Calculated properties

MgN2 (I4/mmm); rev-vdW-DF2; electronic DOS in a window of about ±0.2 eV centered on the Fermi energy: 0.547 states/eV per atom; ⟨vF⟩: 3.913 10⁵ m/s
AuGaTe2 (P4/nmm), (001) plane strained biaxially by -1.5%; DFT-PBE; electronic DOS in a window of about ±0.2 eV centered on the Fermi energy: 0.391 states/eV per atom; mean in-plane normal stress in the tension-positive convention: -2.257 GPa
Li4AgInGe2 (R-3m); LDA (VWN); electronic DOS in a window of about ±0.2 eV centered on the Fermi energy: 0.320 states/eV per atom
CdPbSe2 (P4mm), at 2 GPa; vdW-DF-cx; electronic DOS in a window of about ±0.2 eV centered on the Fermi energy: 0.212 states/eV per atom; ⟨vF⟩: 3.510 10⁵ m/s
CdGe2SnO5 (P3m1), on the lattice of MgGe2SnO5; rev-vdW-DF2; electronic DOS in a window of about ±0.2 eV centered on the Fermi energy: 0.120 states/eV per atom
AlVAs2Br2 (I-4m2), (001) plane strained biaxially by +1%; DFT-PBE (remark: doubtful); electronic DOS in a window of about ±0.2 eV centered on the Fermi energy: 0.995 states/eV per atom
WTiCN (R3m); AM05; electronic DOS in a window of about ±0.2 eV centered on the Fermi energy: 0.335 states/eV per atom; ⟨vF⟩: 6.315 10⁵ m/s
ScTe (P6_3/mmc); DFT-PBEsol (remark: doubtful: the average over energy may be far from the value at the Fermi level itself, and can even change the other way); electronic DOS in a window of about ±0.2 eV centered on the Fermi energy: 0.564 states/eV per atom
AgNiCu2 (Cm); DFT-PBE; electronic DOS in a window of about ±0.2 eV centered on the Fermi energy: 0.513 states/eV per atom; ⟨vF⟩: 5.135 10⁵ m/s
Fe3Se4 (C2/m), (010) plane strained biaxially by -1.6%; DFT-PBEsol; electronic DOS in a window of about ±0.2 eV centered on the Fermi energy: 0.876 states/eV per atom; spin polarisation near the Fermi level: -12.78 %; max. atomic spin moment ms: 1.011 Bohr magnetons [measured: unstrained Fe3Se4 (monoclinic Cr3S4 type, C2/m): ordered moment = 2.27 μB (powder, for Fe, 4.2 K, neutron diffraction)]
TaVWN3 (Amm2), P = 3 GPa; DFT-r2SCAN; electronic DOS in a window of about ±0.2 eV centered on the Fermi energy: 0.409 states/eV per atom
MoReTe4 (P-6m2); WC; electronic DOS in a window of about ±0.2 eV centered on the Fermi energy: 0.618 states/eV per atom; spin polarisation near the Fermi level: 11.35 %; max. atomic spin moment ms: 0.270 Bohr magnetons
Ni4SiGe3 (Pm), (100) plane strained biaxially by -0.8%; DFT (LDA); electronic DOS in a window of about ±0.2 eV centered on the Fermi energy: 0.272 states/eV per atom; strain energy: 1.201 meV per atom; mean in-plane normal stress in the tension-positive convention: -1.881 GPa
Cr2VTe4 (C2/m), -1% biaxial strain in the (001) plane; DFT (LDA); electronic DOS in a window of about ±0.2 eV centered on the Fermi energy: 0.634 states/eV per atom; spin polarisation near the Fermi level: 33.83 %; max. atomic spin moment ms: 2.867 Bohr magnetons
Mg2Co3Pd3C2 (P-4m2); SCAN (remark: doubtful: a missing or small moment may come from starting with too little spin, or none); electronic DOS in a window of about ±0.2 eV centered on the Fermi energy: 0.542 states/eV per atom
fcc Ni, (001) plane strained biaxially by +0.75%; WC; electronic DOS in a window of about ±0.2 eV centered on the Fermi energy: 1.712 states/eV per atom; ⟨vF⟩: 2.795 10⁵ m/s; spin polarisation near the Fermi level: -79.31 %; max. atomic spin moment ms: 0.689 Bohr magnetons [measured: unstrained Ni (Fm-3m): ordered moment = 0.62 μB (for Ni, neutron scattering)]
Cd3SiS (P3m1), fixed Ca3SiS cell; DFT-PBEsol; electronic DOS in a window of about ±0.2 eV centered on the Fermi energy: 0.227 states/eV per atom
NbTiS4 (P-6m2), [11-20]–[1-100] shear strain: +1.12%; r2SCAN+rVV10; electronic DOS in a window of about ±0.2 eV centered on the Fermi energy: 0.481 states/eV per atom
Zr2Si3C3Sn2 (P3m1), P = 6 GPa; DFT-PBEsol; electronic DOS in a window of about ±0.2 eV centered on the Fermi energy: 0.503 states/eV per atom
dyscrasite (Ag3Sb) (Pmm2), -1.6% strain applied along the [100] axis; DFT-r2SCAN; electronic DOS in a window of about ±0.2 eV centered on the Fermi energy: 0.299 states/eV per atom; ⟨vF⟩: 8.570 10⁵ m/s; strain energy: 1.000 meV per atom; σ (uniaxial, tension positive): -1.051 GPa
AuMg3 (P-6m2); LAK; electronic DOS in a window of about ±0.2 eV centered on the Fermi energy: 0.328 states/eV per atom; ⟨vF⟩: 8.901 10⁵ m/s
CoAg2 (P-3m1); DFT-PBE (remark: not the ground state); electronic DOS in a window of about ±0.2 eV centered on the Fermi energy: 0.821 states/eV per atom; ⟨vF⟩: 4.015 10⁵ m/s; spin polarisation near the Fermi level: -65.25 %; max. atomic spin moment ms: 1.774 Bohr magnetons
LiMg2Ag (Fm-3m); DFT-r2SCAN; electronic DOS in a window of about ±0.2 eV centered on the Fermi energy: 0.319 states/eV per atom; ⟨vF⟩: 11.03 10⁵ m/s
LiIn3 (Pm-3m); DFT-PBEsol; electronic DOS in a window of about ±0.2 eV centered on the Fermi energy: 0.437 states/eV per atom; shear modulus (VRH average): 13.77 GPa; VRH-averaged elastic modulus E: 37.28 GPa; C11: 63.00 GPa; C12: 32.04 GPa; C44: 12.74 GPa
TiIrO4 (Cmmm), [010]–[100] shear strain: +5.4%; LAK; electronic DOS in a window of about ±0.2 eV centered on the Fermi energy: 0.389 states/eV per atom
In4O4SSe (Pmmm), +2% (001) biaxial strain, out-of-plane dimension fixed; DFT-PBE (remark: doubtful); electronic DOS in a window of about ±0.2 eV centered on the Fermi energy: 0.036 states/eV per atom
In3GaN3Sb (Pm); DFT-PBEsol; electronic DOS in a window of about ±0.2 eV centered on the Fermi energy: 0.202 states/eV per atom
Heusler TiCo2Sn (Fm-3m); DFT-PBEsol; electronic DOS in a window of about ±0.2 eV centered on the Fermi energy: 0.425 states/eV per atom; ⟨vF⟩: 2.607 10⁵ m/s; spin polarisation near the Fermi level: 28.90 %; shear modulus (VRH average): 83.40 GPa; VRH-averaged elastic modulus E: 217.6 GPa; C11: 263.8 GPa
C11b NbSi2 (I4/mmm); DFT-PBE; electronic DOS in a window of about ±0.2 eV centered on the Fermi energy: 0.314 states/eV per atom; ⟨vF⟩: 6.766 10⁵ m/s
Pb3GeSn2 (Imm2), (010) plane strained biaxially by +4.5%; DFT-r2SCAN; electronic DOS in a window of about ±0.2 eV centered on the Fermi energy: 0.213 states/eV per atom; mean in-plane normal stress in the tension-positive convention: 2.807 GPa
Heusler LiNi2Sn; TPSS; electronic DOS in a window of about ±0.2 eV centered on the Fermi energy: 0.631 states/eV per atom; ⟨vF⟩: 5.249 10⁵ m/s
NbWTe4 (P-6m2); optB88-vdW; electronic DOS in a window of about ±0.2 eV centered on the Fermi energy: 0.535 states/eV per atom